- fluorite-type HgF2: r²SCAN average volume per atom 14.2 Å^3/atom; vs experiment: volume 14.17 Å³/atom (diffraction)
- Na2In2GeS6 (Cc): HSEsol average volume per atom 25.1 Å^3/atom; vs experiment: volume 25.07 Å³/atom (293 K, diffraction)
- α-MnMoO4: vdW-DF3-opt2 average volume per atom 13.9 Å^3/atom; vs experiment: volume 14.23 Å³/atom (diffraction)
- calcite-type VBO3 (R-3c): HSE06+D3 average volume per atom 8.8 Å^3/atom; vs experiment: volume 8.64 Å³/atom (diffraction)
- Nb4AlC3 MAX phase: DFT-LDA average volume per atom 12.5 Å^3/atom
- rock-salt KI: B3LYP average volume per atom 47.8 Å^3/atom; vs experiment: volume 44.09 Å³/atom (diffraction)
- orthorhombic SiS2 (Ibam): HSE average volume per atom 31.8 Å^3/atom; vs experiment: volume 24.65 Å³/atom (diffraction)
- fluorite-type LuH2 (Fm-3m): r²SCAN+D3 average volume per atom 10.2 Å^3/atom; vs experiment: volume 10.62 Å³/atom (diffraction)
- Na6Si3OS8 (P21/c): HSE06+D3 average volume per atom 20.4 Å^3/atom
- skutterudite CoAs3: vdW-DF-cx average volume per atom 17.1 Å^3/atom; vs experiment: volume 17.26 Å³/atom (diffraction)
- Sr2AlNbO6 (Fm-3m): BLYP average volume per atom 12.4 Å^3/atom
- alpha-SnO (P4/nmm): GGA-PBE average volume per atom 19.0 Å^3/atom; vs experiment: volume 17.46 Å³/atom (diffraction)
- Tl2CdSnSe4 (I-42m): MS2 average volume per atom 28.0 Å^3/atom
- K2CrO4 (Pnma): LAK average volume per atom 16.3 Å^3/atom; vs experiment: volume 16.84 Å³/atom (diffraction)
- InCl3 (C2/m): HSE06+D3 average volume per atom 26.0 Å^3/atom
- La3Ni (Pnma): HSEsol average volume per atom 29.5 Å^3/atom